- orthorhombic Sn$_3$Si$_3$C$_2$Ge$_4$ (space group Pmm2), +1% biaxial strain in the (100) plane: DFT-r2SCAN cell length a 3.767 Å, cell parameter along the b axis 3.916 Å, length of lattice vector c 16.52 Å, mass density 5.145 g/cm³, average nearest-neighbour interatomic distance 2.316 Å, shortest Ge nearest-neighbour distance 2.368 Å
- In2GaSb3 (space group P3m1): DFT-PBEsol elastic Debye temperature θ$_D$ 208.6 K
- tetragonal Pb$_2$ZrTiO$_6$ (space group P4/mmm): SevenNet-0 (machine-learned potential) G$_H$ 74.56 GPa, Hill-averaged Young's modulus 194.3 GPa, elastic constant C$_{11}$ 261.6 GPa, elastic constant C$_{12}$ 127.3 GPa, elastic constant C$_{13}$ 104.3 GPa, elastic constant C$_{33}$ 281.3 GPa; vs experiment: PbZr0.5Ti0.5O3 (alloy): shear modulus 30 GPa (ceramic, sample possibly porous)
- cubic TlAlO$_2$ (space group Fd$\bar{3}$m): GLLB-SC theoretical energy gap 4.72 eV
- CoIn2 (space group C2/c): RPBE cell volume per atom 19.3 Å^3/atom; vs experiment: CoIn2 (Fddd): volume 18.46 Å³/atom (diffraction)
- trigonal In$_2$AlN$_3$ (space group P$\bar{3}$m1), +2.4% uniaxial strain along [11-20], other dimensions held: DFT-PBEsol elastic strain energy 6.565 meV/atom, uniaxial stress σ (positive in tension) 7.905 GPa
- orthorhombic Na$_2$LiAg$_2$F$_5$ (space group Imm2), at 12 GPa: HSE06@PBE theoretical lowest direct band-gap energy E$_{dir}$ 3.385 eV
- orthorhombic NbWMo$_3$ (space group Fmm2): revPBE cell volume per atom 16.5 Å^3/atom
- zinc-blende BP, -1.5% uniaxial strain along [111]: PET-OMat-S (machine-learned potential) lowest q = 0 optical phonon frequency ν$_{opt}$ (minus sign if imaginary) 803.5 cm⁻¹
- La3Mn2O8Y (space group #99): PBE+U formation enthalpy -3.25 eV per atom
- rhombohedral TiTaCV (space group R3m): DFT-PBE DOS near E$_F$ (about ±0.2 eV) 1.011 states/eV per atom, mean Fermi speed 2.652 10⁵ m/s
- trigonal ordered Cs$_{0.5}$Li$_{1.5}$S (space group P$\bar{3}$m1): DFT-r2SCAN mass density 1.851 g/cm³, average nearest-neighbour interatomic distance 2.497 Å, cell length a 5.886 Å, length of lattice vector c 6.512 Å, ⟨d$_{NN}$⟩ (Li site, 2-fold coordination) 2.225 Å
- tetragonal RhAuPb$_4$ (space group I422), +2% biaxial strain in the (001) plane: PET-OMat-S (machine-learned potential) elastic strain energy 4.891 meV/atom, average in-plane stress (σ$_{xx}$ + σ$_{yy}$)/2 (tensile > 0) 1.551 GPa
- tetragonal CaNb$_2$O$_6$ (space group P4$_2$/mnm), -1.2% biaxial strain in the (001) plane: PW91 hole effective mass (harmonic mean over directions) 2.326 mₑ
- hexagonal La$_2$Ge (space group P6$_3$/mmc): SevenNet-0 (machine-learned potential) cell volume per atom 28.8 Å^3/atom
- tetragonal FeAu$_2$Ni (space group P4/mmm): DFT-PBEsol (remark: not the ground state) magnetic moment per atom 0.95 μ_B/atom
- orthorhombic Pb$_3$PSb (space group Pmm2): DFT-PBEsol mass density 7.609 g/cm³, average nearest-neighbour interatomic distance 2.927 Å, cell length a 4.482 Å, cell parameter along the b axis 5.577 Å, length of lattice vector c 6.760 Å, Pb-site bond distance averaged over the first neighbor shell 3.215 Å
- trigonal Ga$_3$AlP$_2$N$_2$ (space group P3m1): PET-MAD-S 1.6 (machine-learned potential) elastic constant C$_{44}$ 55.34 GPa, VRH Poisson's ratio 0.268, theoretical Vickers hardness (H$_v$, empirical model) 9.561 GPa, polycrystalline longitudinal sound velocity 6.779 km s⁻¹, polycrystalline transverse sound velocity 3.818 km s⁻¹, elastic Debye temperature θ$_D$ 506.3 K
- cubic antiperovskite Mn$_3$ZnC: DFT-PBE magnetic moment per atom 1.40 μ_B/atom; vs experiment: saturation moment per atom 0.942 μB (cubic perovskite, ferromagnetic cubic phase, extrapolated from 231 K)
- trigonal NaAu$_3$O$_2$ (space group P$\bar{3}$m1): DFT-PBE formation enthalpy -0.26 eV per atom
- Bi2SSeTe (space group #160): PBE+D3(BJ) m$_e$* 0.14 mₑ
- tetragonal LiOH (space group P4/nmm), -1.6% uniaxial strain along [110]: PET-MAD-S 1.6+D3(BJ) (machine-learned potential) elastic strain energy 0.561 meV/atom, uniaxial stress σ (positive in tension) -1.333 GPa
- tetragonal Ba$_2$FeMoSe$_6$ (space group I4/m), at 1.5 GPa: r²SCAN+rVV10 magnetic moment per atom 0.54 μ_B/atom
- trigonal InGa$_3$TeSe$_3$ (space group P3m1), +2.4% shear strain between [1-100] and [11-20]: MACE-MPA-0+D3(BJ) (machine-learned potential) elastic strain energy 1.176 meV/atom, τ 0.582 GPa
- tetragonal RuIrGeSi (space group P4mm), -0.5% biaxial strain in the (001) plane: DFT-PBEsol ε$_{zz}$ (z normal to the (001) plane) 0.547 %
- monoclinic TaPt$_4$S$_{10}$ (space group C2/m), -1% biaxial strain in the (100) plane: PBE+D3(BJ) longest center-to-vertex distance in the S coordination polyhedron 2.480 Å, ε$_{zz}$ (z normal to the (100) plane) 0.906 %
- orthorhombic Cr$_4$OSe$_3$Cl$_4$ (space group Pmm2): rev-vdW-DF2 theoretical energy gap 0.00 eV
- orthorhombic ordered Hf$_{0.5}$Zr$_{0.5}$S$_2$ (space group Pmmn): DFT-PBE formation enthalpy -1.34 eV per atom
- tetragonal CaS$_2$ (space group I4/mmm): PBE+D4 cell volume per atom 22.7 Å^3/atom
- cubic NbTiMo$_2$ (space group Fm$\bar{3}$m), on the lattice of NbWMo2: rSCAN theoretical energy gap 0.00 eV
- monoclinic YSc$_6$InN$_8$ (space group C2/m): DFT-PBEsol cell volume per atom 11.8 Å^3/atom
- orthorhombic Ta$_2$O$_5$ (space group Pmm2), +1.5% shear strain between [001] and [100]: optB88-vdW m$_e$* 0.57 mₑ